Computed values

1. Cu2AuVS4 (P-42m), temperature: 300: Boltzmann equation in PET-OMat, on a structure that the potential relaxed and DFT didn't proportion of lattice thermal conductivity due to interband phonon tunnelling at 300 K (Boltzmann transport, machine-learned interatomic potential) 5 %, Γ_4ph/Γ_total of heat-carrying modes (300 K, BTE, ML potential) 29 %, mean free path above which phonons carry half of the heat at 300 K (Boltzmann transport, machine-learned potential) 81.2 nm
2. CaGeTe2 (R-3m, no. 166), non-spin-polarized: r²SCAN heat of formation -0.89 eV atom⁻¹
3. RaNbO3 (R-3m, no. 166): r²SCAN max. atomic moment 0.26 μB, μ_0M 0.05 T, magnitude of the spin polarisation of the Fermi-level density of states 87 %, energy of the lowest non-ferromagnetic order relative to the ferromagnetic state 5.1 meV per magnetic atom
4. K2PtCl4 (P4/mmm, no. 123): HSE computed smallest direct gap 3.42 eV
5. NbS2ICl (P-1, no. 2), gap: HSE06, wavelength: 1550, thickness: 500: r2SCAN with independent particles and HSE06's gap ε_∞ (IPA) 6.35
6. FeF2 (Pbca, no. 61): r2SCAN+U V/N 11.1 A^3/atom [observed: FeF2 (P42/mnm): volume = 12.17 Å³/atom (diffraction)]
7. BaCu2 (P6/mmm, no. 191): r²SCAN volumetric mass density 5.96 g/cm3, signed distance to the hull of all other phases (positive above) 39 meV per atom, cohesive energy per atom 3.26 eV atom⁻¹, density of states at the Fermi energy 0.44 per eV per atom
8. AlI2Br (C2/m, no. 12), element: I: r2SCAN+rVV10 with spin-orbit coupling principal component of the electric field gradient at the iodine nucleus 52.97 10²¹ V/m², I quadrupolar asymmetry parameter η_Q 0.03, C_Q(¹²⁷I) 881.1 MHz, highest ¹²⁷I nuclear quadrupole resonance (NQR) frequency 264.3 MHz
9. Mg2Zn3Si4P9 (C2, no. 5): r²SCAN V/N 19.9 A^3/atom
10. CoSi (P-62m, no. 189): r²SCAN volumetric mass density 5.89 g/cm3, signed distance to the hull of all other phases (positive above) 158 meV per atom, cohesive energy per atom 5.02 eV atom⁻¹, density of states at the Fermi energy 0.24 per eV per atom [observed: CoSi (P213): density = 6.57 g/cm³]
11. Cs2I3(HF2) (C2/m, no. 12): rev-vdW-DF2 volumetric mass density 4.23 g/cm3, signed distance to the hull of all other phases (positive above) 67 meV per atom
12. LiMg3SiAs (Pmm2, no. 25): r²SCAN CBM effective mass 0.29 m_0